{"compound": "FeTeSe", "space_group": "Pmn2_1, No. 31", "method": "DFT-PBEsol", "remark": "doubtful: the gap is so narrow that the bands may be crossed or inverted", "calculated min. direct gap [eV]": 0.513}
{"compound": "Ra2LaSbO6", "space_group": "R-3, No. 148", "system": "uniaxial strain ∥ [11-20]: +0.75%", "method": "OFR2", "calculated min. direct gap [eV]": 4.043}
{"compound": "BaCdO2", "space_group": "Pnma, No. 62", "method": "DFT-HSE06", "calculated min. direct gap [eV]": 2.383}
{"compound": "Ag3SO4F", "space_group": "P-43m", "system": "-3% uniaxial strain along [110], other dimensions held", "method": "DFT (LDA)", "calculated min. direct gap [eV]": 1.570}
{"compound": "K2Au2Se3S", "space_group": "Amm2", "method": "DFT-HSE06", "calculated min. direct gap [eV]": 2.097, "hole conductivity effective mass (directional harmonic mean) [m0]": 1.587}
{"compound": "lithium tetraselenophosphate", "space_group": "I-42m, No. 121", "method": "SCAN", "calculated min. direct gap [eV]": 2.359}
{"compound": "ordered In0.5Al0.5P0.5As0.5", "space_group": "R3m, No. 160", "system": "(0001) in-plane biaxial strain of +2%", "method": "DFT-HSE06", "calculated min. direct gap [eV]": 1.803}
{"compound": "BeAl2SiP4", "space_group": "I-42m", "method": "HISS", "calculated min. direct gap [eV]": 2.353}
{"compound": "Ga2BP3", "space_group": "P3m1, No. 156", "system": "uniaxial strain ∥ [0001]: -1.2%", "method": "GW (G0W0 from HSE06)", "calculated min. direct gap [eV]": 1.937}
{"compound": "3R-molybdenum(IV) telluride", "space_group": "R3m, No. 160", "system": "external pressure of 1.5 GPa", "method": "DFT (LDA)", "calculated min. direct gap [eV]": 1.203, "measured": "MoTe2 (P63/mmc) at ambient pressure: smallest direct gap 1.03 eV (room-temperature photoluminescence)"}
{"compound": "LiNbO3", "space_group": "P4mm", "method": "DFT-HSE06", "calculated min. direct gap [eV]": 4.202, "50th-percentile optical transition energy [eV]": 9.092, "measured": "LiNbO3 (R3c): smallest direct gap 3.9 eV (single crystal, 298 K, direct transition)"}
{"compound": "MgBeZnSe3", "space_group": "P3m1, No. 156", "system": "+2.4% shear, axes [1-100] and [0001]", "method": "PBEsol+D3(BJ)", "calculated min. direct gap [eV]": 1.968}